First-principles data

At the TASK level, CuAl3P2Se2 (P-4m2) (-1% biaxial strain parallel to (001)) shows a computed E_g of 1.52 eV. At the PBEsol level, ZnSi (Pnma) (on the lattice of MgSi) shows a computed E_g of 0.00 eV. At the DD-RSH-CAM level, MgNaAgSnS4 (I-4) (+2.4% uniaxial strain along [001], other dimensions held) shows a computed E_g of 3.32 eV. According to HSE06+D3(BJ), Y3BiS4Se2 (Pm) has a computed E_g of 2.53 eV. According to r2SCAN+D4+SOC, delafossite CuInO2 (+3.6% [0001]/[1-100] shear strain) has a computed E_g of 0.70 eV. At the PBEsol level, LiYTe2 (I41/amd) shows a computed E_g of 0.75 eV. At the LDA+SOC level, Cu2SnS3 (Imm2) (at 3 GPa) shows a computed E_g of 0.00 eV. At the r²SCAN level, HfW2Si2C5 (R3m) shows a computed E_g of 0.00 eV. According to HSE03, LaZn4In (Cmmm) has a computed E_g of 0.00 eV. At the mTASK level, A15 Fe (+2.4% biaxial strain parallel to (001)) shows a computed E_g of 0.00 eV. As measured, unstrained Fe (Im-3m) has a band gap of 0 eV (a metal, no gap). According to HSE06, ordered Hf0.75Ti0.25N (Pmm2) has a computed E_g of 0.00 eV. According to HISS, WNbC2 (Pmm2) (on the lattice of WMoC2) has a computed E_g of 0.00 eV. According to HSE06, PbNb2O6 (C2/m) (+1.5% biaxial strain parallel to (001)) has a computed E_g of 3.82 eV. According to r2SCAN+rVV10, CaAgCu (P4/nmm) has a computed E_g of 0.00 eV. According to PBEsol, TiNbAl (P63/mmc) (+1.2% [11-20]/[1-100] shear strain) has a computed E_g of 0.00 eV. According to r²SCAN, Sc5GaN6 (Cm) has a computed E_g of 2.98 eV. According to PBEsol+D3(BJ), Ba2CaCdC4O12 (Pm) has a computed E_g of 3.38 eV. At the HSE06 level, δ-AuSn (P63/mmc) (+0.5% uniaxial strain along [0001]) shows a computed E_g of 0.00 eV. Experimentally, unstrained AuSn (B8_1, P63/mmc) has a band gap of 0 eV (a metal, no gap). According to HSE06, HfO2 (Pca21) has a computed E_g of 6.06 eV. Experiment gives HfO2 (phase not stated) a band gap of 5.6 eV. At the GW (G₀W₀@r2SCAN) level, KIrS2 (P3m1) shows a computed E_g of 1.89 eV. According to DD-RSH-CAM, HgAlSeI (P3m1) has a computed E_g of 2.45 eV. At the N12-SX level, YScGa2N4 (C2/m) shows a computed E_g of 2.68 eV. At the HSE06 level, TaMnCoGa (F-43m) (remark: doubtful) shows a computed E_g of 1.13 eV. At the DD-RSH-CAM level, LiO (P42/mnm) (at 20 GPa) shows a computed E_g of 8.93 eV. As measured, LiO (P63/mmc) at ambient pressure has an optical gap of 3.0 eV (powder, 295 K, UV/Vis diffuse reflectance). According to RS-DDH, CsO4Br (F-43m) has a computed E_g of 8.32 eV. At the revM06 level, CsK2Br3 (Immm) (at 2 GPa) shows a computed E_g of 7.01 eV. At the HSE06 level, FrTl2NbS4 (I-42m) (uniaxial ε_[110] = +1.6%, ε_⊥ = 0) shows a computed E_g of 3.38 eV. At the optB88-vdW level, Zr2CuSb3 (P-4m2) shows a computed E_g of 0.00 eV. At the HSE06 level, Co2NiSi3P6 (C2) (at 8 GPa) shows a computed E_g of 0.00 eV. At the rMS-RPBEl level, Pd2Ga3 (P-3m1) shows a computed E_g of 0.00 eV. At the HSE03 level, ScO2 (P-1) shows a computed E_g of 0.00 eV. At the PBEsol level, Ti2YS (R3m) shows a computed E_g of 0.00 eV.